Computed values

- SrZnO2 (space group Pnma): DFT-r2SCAN mean atomic volume 14 Å^3/atom; vs experimental value: volume 13.90 Å³/atom (diffraction)
- orthorhombic ScAlN₂ (110) [wurtzite (10-10)]/monoclinic TiS₃ (001) heterojunction: r²SCAN+rVV10 with HSE06 band edges valence band offset Ev(ScAlN₂) − Ev(TiS₃) 0.181 eV, conduction band offset Ec(ScAlN₂) − Ec(TiS₃) 3.30 eV
- RuAl (110) on top of AlF₃ (11−20) (rhombohedral trifluoride structure): r²SCAN+rVV10 with HSE06 band edges barrier height ΦBn 1.67 eV
- PbZrO₃/Ba₀.₅Pb₀.₅Zr₀.₇₅Hf₀.₂₅O₃ interface (substrate: PbSnO₃(001)): a dielectric-dependent hybrid with spin–orbit coupling valence band offset Ev(PbZrO₃) − Ev(Ba₀.₅Pb₀.₅Zr₀.₇₅Hf₀.₂₅O₃) 0.363 eV, theoretical bandgap of PbZrO₃ 3.48 eV, theoretical bandgap of Ba₀.₅Pb₀.₅Zr₀.₇₅Hf₀.₂₅O₃ 4.19 eV
- cubic SrS (100)/ferroelectric orthorhombic ZrO₂ (110) heterojunction: r²SCAN+rVV10 with HSE06 band edges valence band offset Ev(SrS) − Ev(ZrO₂) 1.39 eV, conduction band offset Ec(SrS) − Ec(ZrO₂) -0.699 eV
- Pnma HfSi(210) on I4/mmm Ca4P2O(001): r²SCAN+rVV10 (remark: this method failed a lab check: work of separation) separation work 1.16 J/m^2
- F-43m GaN(110) on Pnnm In4Te3(100), fit 2: r²SCAN+rVV10 with HSE06 band edges valence band offset Ev(GaN) − Ev(In₄Te₃) -1.90 eV, conduction band offset Ec(GaN) − Ec(In₄Te₃) 0.636 eV
- monoclinic Ni₃Sn₄ (001) on a tetragonal InGaP₂ (001) [zincblende (100)] substrate: r²SCAN+rVV10 shortest interatomic distance across the interface 2.32 angstrom, dipole-induced potential shift at the interface -0.0913 eV
- tetragonal HfO₂ (100)/cubic Si (100) heterojunction, coincidence cell 2: r²SCAN+rVV10 with HSE06 band edges valence band offset Ev(HfO₂) − Ev(Si) -4.61 eV, conduction band offset Ec(HfO₂) − Ec(Si) 0.580 eV; vs experimental value: the interface of Si with HfO2: valence band offset 3.1 eV (Si's edge is the higher, film, XPS); the interface of Si with HfO2 (amorphous): conduction band offset 1.55 eV (HfO2's edge is the higher, film)
- trigonal MgBr₂ (0001) on a tetragonal SnO₂ (110) substrate, coincidence cell 3: r²SCAN+rVV10 separation work 0.254 J/m^2, shortest interatomic distance across the interface 3.11 angstrom, dipole-induced potential shift at the interface -0.115 eV
- orthorhombic LaGaO₃ (100)/perovskite GdGaO₃ (001) heterojunction: r²SCAN+rVV10 with HSE06 band edges (remark: 4f levels left out) valence band offset Ev(LaGaO₃) − Ev(GdGaO₃) -0.183 eV, conduction band offset Ec(LaGaO₃) − Ec(GdGaO₃) -0.502 eV
- fcc Pt (111) on a cubic K₂Pt (111) substrate: r²SCAN+rVV10 shortest interatomic distance across the interface 2.70 angstrom, dipole-induced potential shift at the interface 4.15 eV
- Cmcm Ta3N5(001) on Pmc21 ScAlN2(100) [wurtzite (11-20)]: r²SCAN+rVV10 separation work 2.47 J/m^2, shortest interatomic distance across the interface 1.93 angstrom, dipole-induced potential shift at the interface 0.761 eV
- orthorhombic NiSi (111) on a rhombohedral Sb (0001) substrate: r²SCAN+rVV10 separation work 1.52 J/m^2, shortest interatomic distance across the interface 2.42 angstrom, work function of NiSi minus that of Sb 0.228 eV
- tetragonal AuI (001) on an orthorhombic MoO₃ (100) substrate: r²SCAN+rVV10 separation work 0.195 J/m^2, shortest interatomic distance across the interface 3.05 angstrom, dipole-induced potential shift at the interface -1.62 eV
- α-Ta (110) on a trigonal CdAs₂O₆ (10-12) substrate: r²SCAN+rVV10 (remark: this method failed a lab check: work of separation) separation work 4.80 J/m^2